DFT results

LAK gives Pb₂V₃O₁₈Se₅ (space group Pnma) a spin moment of V of 0.73 μB. GGA-PBE gives MoPt2-type Pt₂V a spin moment of V of 0.00 μB. revTPSS predicts that rock-salt VN (space group Fm-3m) has a spin moment of V of 0.54 μB. vdW-DF-cx gives full-Heusler SnVNi₂ a spin moment of V of 0.95 μB. r²SCAN predicts that Ru2VGe (space group Fm-3m) has a spin moment of V of 1.04 μB. rev-vdW-DF2 predicts that Co₃V (space group P6₃/mmc) has a spin moment of V of 0.00 μB and a spin moment of Co of 0.00 μB. optB86b-vdW gives V₄KO₁₀ (space group Cmcm) a spin moment of V of 0.19 μB. BEEF-vdW predicts that V6O13 (space group C2/m) has a spin moment of V of 0.80 μB and a spin moment of O of 0.14 μB. r2SCAN+D3 gives V₅Ge₃ (space group I4/mcm) a spin moment of V of 0.89 μB. HSE06+D3 gives V₆BaO₁₁ (space group P6₃/mmc) a spin moment of V of 1.51 μB. AM05 predicts that VMoO5 (space group P4/n) has a spin moment of V of 0.40 μB. Experiment gives it an ordered moment of 0.41 μB (for V, 2 K, neutron powder diffraction). LAK gives Sr₂V₃O₁₈Se₅ (space group Pnma) a spin moment of V of 0.73 μB. vdW-DF2 predicts that C15 V₂Zr has a spin moment of V of 0.00 μB. r²SCAN gives VOCl (space group Pmmn) a spin moment of V of 1.49 μB. Experimentally, VOCl (Pmmn) has an ordered moment of 1.3 μB (for V, roughly, at 2 K, by neutron diffraction, on a powder). r2SCAN0 gives 1T-VSe₂ a spin moment of V of 1.40 μB. SCAN predicts that A15 V₃Si has a spin moment of V of 0.20 μB.